r²SCAN+SOC run on LiCuInAlS4 [I-4, #82] finished: volume = 20.3 Å³ per atom
vdW-DF-C09 run on layered lithium cobaltate [R-3m, #166] finished: volume = 8.0 Å³ per atom [experiment: volume = 8.06 Å³/atom (diffraction)]
PET-MAD-S 1.6 (machine-learned potential) run on NbNiPt [C2/c] finished: volume = 14.4 Å³ per atom
MACE-MPA-0 (machine-learned potential) run on NbGa [Cmcm, #63] finished: volume = 16.3 Å³ per atom
r²SCAN run on chalcopyrite zinc tin diphosphide, +1.6% biaxial strain parallel to (100) finished: volume = 23.0 Å³ per atom
HSE06 run on PbSi7C2Ge6 [Imm2, #44], ε_[001] = +0.8%, uniaxial finished: volume = 18.9 Å³ per atom
PBEsol run on bismuth orthoniobate [C2/c, #15] finished: volume = 13.0 Å³ per atom [experiment: BiNbO4 (P-1): volume = 13.55 Å³/atom (diffraction)]
PBEsol run on GaB2NAs2 [P3m1] finished: volume = 13.1 Å³ per atom
MACE-MPA-0 (machine-learned potential) run on LiAgS [F-43m, #216] finished: volume = 18.5 Å³ per atom
WC run on Ru2CuAl3 [P3m1] finished: volume = 13.9 Å³ per atom
r²SCAN run on Fr5CuO2Te [P4/mmm], -3% biaxial strain in the (110) plane finished: volume = 39.1 Å³ per atom
PBEsol run on La2PbSnO6 [R-3] finished: volume = 15.9 Å³ per atom
SevenNet-l3i5+D3(BJ) (machine-learned potential) run on Tl2Ga2Se3Te [R3m, #160] finished: volume = 30.7 Å³ per atom
SCAN run on MgWO4 [Cmcm] finished: volume = 13.0 Å³ per atom [experiment: MgWO4 (P2/c): volume = 10.98 Å³/atom (diffraction)]
HSE06 run on Ba2TiTaO6 [Fm-3m, #225] finished: volume = 13.1 Å³ per atom
r²SCAN run on SnGeO4 [I-4m2, #119], -0.8% biaxial strain parallel to (001) finished: volume = 12.0 Å³ per atom
PBEsol run on TiMo2NbC2 [Pm, #6] finished: volume = 12.7 Å³ per atom
TM run on Ti2CuAg3 [P-6m2, #187], +1.5% biaxial strain parallel to (11-20) (remark: doubtful: the cell isn't fully relaxed) finished: volume = 16.0 Å³ per atom
LDA run on IrPd [P-6m2, #187] finished: volume = 14.0 Å³ per atom
r²SCAN+D4 run on BaHBrCl [Pm, #6], -0.5% biaxial strain parallel to (001) finished: volume = 26.7 Å³ per atom
r²SCAN+rVV10 run on PtCu2Al [P4/mmm, #123] finished: volume = 12.9 Å³ per atom
PET-MAD-S 1.6+D3(BJ) (machine-learned potential) run on LaHF2 [R3m] (remark: doubtful: it relaxed to a cell whose proportions differ from the given one's by over 8%) finished: volume = 12.3 Å³ per atom
r²SCAN+SOC run on CaSn2Te3 [P-3m1] finished: volume = 32.8 Å³ per atom
PET-OMat-S (machine-learned potential) run on Ga5PBi3Sb [Imm2, #44] finished: volume = 30.1 Å³ per atom
AM05 run on Ga3AlPAs3 [P3m1] finished: volume = 22.1 Å³ per atom
LDA run on Zn2SSe [I-42d, #122] finished: volume = 20.2 Å³ per atom
SCAN run on TiAgCuSn [F-43m] finished: volume = 16.6 Å³ per atom
PET-OMat-S (machine-learned potential) run on dinickel boride [P63/mmc, #194] finished: volume = 9.3 Å³ per atom [experiment: Ni2B (I4/mcm): volume = 8.82 Å³/atom (diffraction)]
r²SCAN run on WPtCd [P4/nmm, #129] finished: volume = 16.9 Å³ per atom
BEEF-vdW run on rubidium hydrogen sulfide [Cmcm, #63], +1% biaxial strain parallel to (001) finished: volume = 28.4 Å³ per atom
optPBE-vdW run on YSCl [Pmmn] finished: volume = 27.3 Å³ per atom
PBEsol run on NaCaCdBi [F-43m] finished: volume = 27.4 Å³ per atom